A substitutional P impurity at the C site (next to 4 Si) in WSiC$_{2}$ (P3m1, #156) (substituted fraction x = 1/16) was studied in DFT-r2SCAN, where its mean density of states in a window of roughly ±0.4 eV centred on E$_{F}$ equals 0.291 states/eV per atom.
Within HSE06@PBE, rutile GeO$_{2}$ is found to have a calculated electronic band gap of 3.43 eV. As measured, it has a band gap of 4.68 eV (rutile, 10 K, optical absorption).
The (110) facet of B2 FeCo (Pm-3m, #221) (film 9.9 angstroms in thickness) was studied in vdW-DF-cx (remark: doubtful: it includes the strain energy of another functional's geometry), where its γ$_{surf}$ equals 2.78 J m-2.
The (001) facet of NaCl-type HfC (film 7.0 angstroms in thickness) was studied in DFT-r2SCAN, where its WF equals 3.87 eV. In the lab, HfC (Fm-3m) shows a work function of 3.47 eV (298 K).
The (11-20) facet of ordered Sn$_{2.5}$Ge$_{0.5}$C$_{2}$ (R3m, #160) (film 3.7 angstroms in thickness) was studied in DFT-r2SCAN, where its nearest-neighbor distance averaged over all atoms equals 2.114 Å, its height difference between the highest and lowest nuclei in the film equals 3.433 Å and its minimum distance between any two atoms equals 2.048 Å.
Al$_{2}$O$_{3}$ (R3m, #160) was studied in GW (G0W0 from PBEsol), where its calculated electronic band gap equals 6.64 eV. Experiment gives Al2O3 (R-3c) a band gap of 9.0 eV.
The (010) facet of Cd$_{3}$Zn$_{2}$Se$_{4}$Te (Cm, #8) (film 4.3 angstroms in thickness) was studied in SCAN, where its VBM depth below vacuum equals 5.94 eV.
Within DFT-PBEsol, a neutral Al vacancy (4-fold site) in Al$_{4}$GeO$_{8}$ (C2/m, #12) (simulation box of 26 atoms) is found to have a net μ$_{spin}$ per cell of 3 μ_B and a maximum site-projected spin moment of 0.545 μ_B.
Within DFT-PBEsol, Nb substituting for Te in Li2ZrTeO6 (R3) (1 in 4) is found to have a net μ$_{spin}$ per cell of 0.999 μ_B and a maximum site-projected spin moment of 0.133 μ_B.
Within DFT-r2SCAN, a substitutional P impurity at the C site (site 2 of 3) in Zr$_{2}$W$_{2}$C$_{3}$ (R3m, #160) (substituted fraction x = 1/12) is found to have a unit cell dimension a of 3.217 Å, a cell length c of 30.71 Å, an average bond length at the dopant site (6 nearest neighbors) of 2.443 Å and a relative variation of the volume per atom of 3.319 %.
Mo$_{6}$RhNi (Pm-3, #200) was studied in DFT-PBE, where its mean density of states in a window of roughly ±0.4 eV centred on E$_{F}$ equals 1.163 states/eV per atom.
Within PET-OMat-S (machine-learned potential), PtNi$_{4}$Al$_{5}$ (P4/mmm, #123) is found to have a C$_{44}$ of 105.7 GPa, a Hill-averaged Poisson ratio of 0.332, a polycrystalline P-wave velocity of 5.733 km/s, a speed of sound (shear waves, polycrystal) of 2.872 km/s and a Debye temperature derived from elastic moduli of 412.7 K.
The (11-20) facet of HfTiSi$_{2}$C$_{4}$ (P3m1, #156) (film 8.1 angstroms in thickness) was studied in rev-vdW-DF2, where its VBM depth below vacuum equals 4.09 eV.
Within DFT-PBE, the (110) surface of YScInN3 (I4mm) (4.7 Å film) is found to have a nearest-neighbor distance averaged over all atoms of 2.225 Å, a height difference between the highest and lowest nuclei in the film of 2.440 Å and a minimum distance between any two atoms of 2.093 Å.
Within HSE06@PBE, HfSnGe$_{2}$O$_{8}$ (I-4, #82) is found to have a calculated electronic band gap of 4.24 eV.
TiVWNbO$_{8}$ (Pmmm, #47) was studied in PBE+U, where its magnetic moment equals 0.23 Bohr magnetons per atom.
ZrNb$_{3}$C$_{2}$N$_{2}$ (P3m1, #156) was studied in DFT-PBEsol, where its C$_{33}$ equals 586.3 GPa, its C$_{44}$ equals 112.8 GPa, its Hill-averaged Poisson ratio equals 0.284, its polycrystalline P-wave velocity equals 8.005 km/s, its speed of sound (shear waves, polycrystal) equals 4.399 km/s and its Debye temperature derived from elastic moduli equals 656.0 K.
Within rSCAN, an ultrathin sheet of ordered Sn$_{0.5}$Ge$_{0.5}$Se (remark: doubtful) is found to have a VBM depth below vacuum of 4.68 eV.
A substitutional C impurity at the N site (next to 2 Hf and 4 Ti) in ordered Hf$_{0.5}$Ti$_{0.5}$N (P4/mmm, #123) (substituted fraction x = 1/16) was studied in DFT-PBEsol, where its unit cell dimension a equals 3.099 Å, its cell length c equals 4.378 Å, its average bond length at the dopant site (6 nearest neighbors) equals 2.160 Å and its relative variation of the volume per atom equals 0.423 %.
The (110) facet of V$_{2}$HfSi (Fm-3m, #225) (film 4.3 angstroms in thickness) was studied in DFT-PBE (remark: doubtful: it includes the strain energy of another functional's geometry), where its γ$_{surf}$ equals 1.73 J m-2.
Within DFT-PBE, the (0001) facet of Tl$_{6}$TeO$_{6}$ (R-3, #148) (film 3.7 angstroms in thickness) is found to have a nearest-neighbor distance averaged over all atoms of 2.209 Å, a height difference between the highest and lowest nuclei in the film of 3.030 Å and a minimum distance between any two atoms of 1.972 Å.
Within HSE06@PBE, ordered ZnS$_{0.75}$Se$_{0.25}$ (Cm, #8) is found to have a calculated electronic band gap of 2.73 eV.
ordered SnS$_{0.5}$Se$_{0.5}$ (Pmn2$_{1}$, #31) was studied in DFT-PBE, where its volume per atom equals 27.0 Å3/atom.
Within PBE+D3(BJ), the (100) facet of LaAlO$_{3}$ (I4/mcm, #140) (film 10.8 angstroms in thickness) is found to have an electron affinity χ of 2.38 eV.
Ni$_{4}$SiGeO$_{8}$ (F-43m, #216) was studied in DFT (LDA), where its maximum site-projected spin moment equals 1.531 μ_B.
The (010) facet of Mn$_{2}$GaB (Pmn2$_{1}$, #31) (film 12.9 angstroms in thickness) was studied in DFT-PBEsol, where its nearest-neighbor distance averaged over all atoms equals 2.102 Å, its height difference between the highest and lowest nuclei in the film equals 10.86 Å and its minimum distance between any two atoms equals 1.994 Å.
beta-Ge3N4 (P63/m) was studied in DFT-PBE, where its unit cell dimension a equals 8.156 Å and its cell length c equals 3.124 Å. When Ge3N4 (P63/m) is measured, a = 8.038, c = 3.074 Å (β).
A neutral Cl vacancy in a sheet of CrOCl (simulation box of 24 atoms) was studied in DFT (LDA) (remark: doubtful), where its VBM depth below vacuum equals 5.57 eV.
Within DFT-PBE, the (010) surface of GaAlSb2 (Cm) (6.6 Å film) is found to have a γ$_{surf}$ of 0.52 J m-2.
The (11-20) facet of Al$_{2}$AsBi (P3m1, #156) (film 4.2 angstroms in thickness) was studied in DFT-PBE, where its electron affinity χ equals 3.39 eV.
A sheet of NiCrO4 (C2/m) (1 layer) was studied in DFT (LDA), where its enthalpy of formation equals -1.50 eV per atom.
Within DFT-PBEsol, Ti$_{3}$CN$_{2}$ (Immm, #71) is found to have a unit cell dimension a of 2.992 Å, a b of 4.227 Å and a cell length c of 8.996 Å.